DFT results

1. LuCo2Ge2 (space group I4/mmm): HSE06 hybrid DFT lowest zone-center optical phonon frequency (negative if imaginary) 108.9 1/cm
2. LiCdSb (space group P63mc): DFT (PBEsol) (remark: without LO-TO splitting) highest optical phonon frequency at Γ 213 1/cm
3. AgAlTe2 (space group Pmn21), -0.8% biaxial strain in the (100) plane: r2SCAN meta-GGA strain energy 0.874 meV per atom, average in-plane stress (tensile positive) -0.567 GPa
4. AlP (space group P42/mnm): HSE06 hybrid DFT (remark: without LO-TO splitting) highest optical phonon frequency at Γ 470 1/cm
5. Ba4Sn3GeO12 (space group P1): r2SCAN meta-GGA mean clamped-ion dielectric constant 3.335, static refractive index n(0) averaged over directions 1.826
6. Ga2Al2AsP2Sb (space group Cmm2): PET-OMAD-S (machine-learned potential) polycrystalline P-wave velocity 5.338 km s⁻¹, polycrystalline transverse sound velocity 3.007 km s⁻¹, elastic-constant Debye temperature T_D 350.9 K
7. B2ClBr5 (space group Pm): vdW-DF (remark: doubtful) hole effective mass (harmonic mean over directions) 2.696 m_0
8. Rh3CuAl2 (space group P4/mmm): HSE06 hybrid DFT average volume per atom 13 Å³ per atom
9. Ti2Pt2NiCuAl2 (space group P-4m2), -3% uniaxial strain along [001], other dimensions held: MACE-MPA-0 (machine-learned potential) lowest zone-center optical phonon frequency (negative if imaginary) -64.78 1/cm
10. Sr2PtTeO6 (space group C2/m): r2SCAN meta-GGA formation energy -2.0 eV/atom
11. VPtGe (space group P21/m), +4.5% biaxial strain in the (100) plane: PET-OMat-S (machine-learned potential) lowest zone-center optical phonon frequency (negative if imaginary) 73.02 1/cm
12. MoSSe (space group P21/m): r²SCAN+rVV10 (remark: without LO-TO splitting) highest optical phonon frequency at Γ 453 1/cm [observed: MoSSe (P3m1): highest zone-centre phonon 442 cm⁻¹ (film, 1 layer, 10 K, Raman)]
13. Al3NPAs (space group Imm2), at 5 GPa: DFT-LDA average volume per atom 16 Å³ per atom
14. V2Cu (space group Fmmm): PET-MAD-S 1.6 (machine-learned potential) G_VRH 48.95 GPa, Hill Young's modulus E_H 133.4 GPa, ν_VRH 0.363, polycrystalline P-wave velocity 5.601 km s⁻¹, polycrystalline transverse sound velocity 2.597 km s⁻¹, elastic-constant Debye temperature T_D 374.1 K
15. CdHg6Se5Te2 (space group R3m): DFT-LDA average volume per atom 30 Å³ per atom
16. PdAlTe4 (space group C2/m), -2.4% biaxial strain in the (001) plane, other dimensions held: DFT (PBEsol) electronic DOS in a window of about ±0.2 eV centered on the Fermi energy 0.451 states/eV per atom, strain energy 13.92 meV per atom, average in-plane stress (tensile positive) -4.113 GPa